Computed values

Crystal, Symmetry, System, measured, Functional, Remark, Result
trigonal La3YLu2O9, P3m1, -2% biaxial strain in the (10-10) plane, -, HSE06+BSE, -, refractive index at λ = 589 nm from the Bethe–Salpeter equation 2.158
cubic potassium hexachlorostannate(IV), -, "+2% biaxial strain in the (001) plane, other dimensions held", -, HSE06@PBE, -, calculated energy band gap 3.82 eV
tetragonal zirconium tritelluride, P4/nmm, -, -, SG4, doubtful, N(E) within ~0.2 eV of E_F 0.664 states/eV per atom
orthorhombic PbAu2SiSe4, I222, -, -, HSE06, -, V/N 28.4 A^3/atom
Hg2Zn6SeSTe6, Cm, -, -, Stillinger-Weber (force field), -, V/N 27.9 A^3/atom
monoclinic cobalt phosphoselenide, P2_1/c, +1.2% biaxial strain in the (100) plane, -, r2SCAN, -, V/N 15.1 A^3/atom
tetragonal TiTa2Al2, P4/mbm, -, -, PBEsol, -, bulk modulus B 161 GPa
tetragonal Sc2In, I4/mmm, -, -, PBEsol, -, heat of formation -0.36 eV per atom
ZrTi3Si3Ge, Pm, -, -, LDA, doubtful: it includes the strain energy of another functional's geometry, heat of formation -0.82 eV per atom
MoW5Ir4Ni2, Cm, +1.2% biaxial strain in the (001) plane, -, r2SCAN, -, V/N 14.6 A^3/atom
triclinic CuBiS, P1, -, -, r2SCAN, -, lattice constant a 4.071 angstrom; cell parameter along the b axis 5.827 angstrom; c 6.304 angstrom; calculated density 7.045 g/cc; avg. NN distance r_NN 2.400 angstrom
C10H16N4O4, P21/c, at 2 GPa, -, rVV10, -, minimum optical phonon frequency ω_min at the Γ point (imaginary modes negative) 22.19 cm-1
monoclinic RuIr3Co4, C2/m, spins parallel, -, AM05, -, largest local spin magnetic moment μ_spin 1.218 μB
C5H3ClN2O2, P1, at 4 GPa, -, rVV10, -, calculated direct band gap 2.343 eV
rhombohedral Au6In5Bi, R32, +3% uniaxial strain along [1-100], -, PBEsol, -, V/N 22.5 A^3/atom
C2H6Cl5SeTa, Cmc21, -, -, r2SCANh, -, calculated direct band gap 3.247 eV
orthorhombic NiCoSe3, Cmc2_1, -, -, mBEEF, doubtful: it includes the strain energy of another functional's geometry, heat of formation -0.17 eV per atom
orthorhombic PtNi7, Cmmm, +0.8% biaxial strain in the (001) plane, -, PBEsol+DMFT, -, largest lasting magnetic moment of any d shell in the paramagnetic regime 0.329 μB; largest instantaneous d-shell magnetic moment 1.047 μB; quasiparticle mass renormalization 2.140
tetragonal vanadyl arsenate, P4/nmm, on the lattice of VPO5, -, rev-vdW-DF2, -, direction-averaged hole mass m_h (harmonic mean) 1.653 mₑ; median optical excitation energy 5.902 eV
orthorhombic FeMnPtAu5, Pmm2, -, -, PBEsol, -, N(E) within ~0.2 eV of E_F 0.652 states/eV per atom; electron spin polarization in an energy window around E_F -56.74 %; shear modulus (VRH average) 36.39 GPa; E_Hill 101.9 GPa; largest local spin magnetic moment μ_spin 3.870 μB; Poisson's ratio (Hill) 0.400
tetragonal HfTiMn2Cu8Ga4, I4/mmm, -, -, r2SCAN, -, magnetic moment 0.53 Bohr magnetons per atom
rhombohedral BaLi4Sb2, R-3m, -, -, r2SCAN, -, V/N 24.8 A^3/atom
tetragonal Nb3Au2, I4/mmm, -, volume 17.34 Å³/atom (diffraction), r2SCAN+SOC, -, V/N 17.6 A^3/atom
CH4N2Se, P21212, -, -, rVV10, doubtful, direction-averaged hole mass m_h (harmonic mean) 1.205 mₑ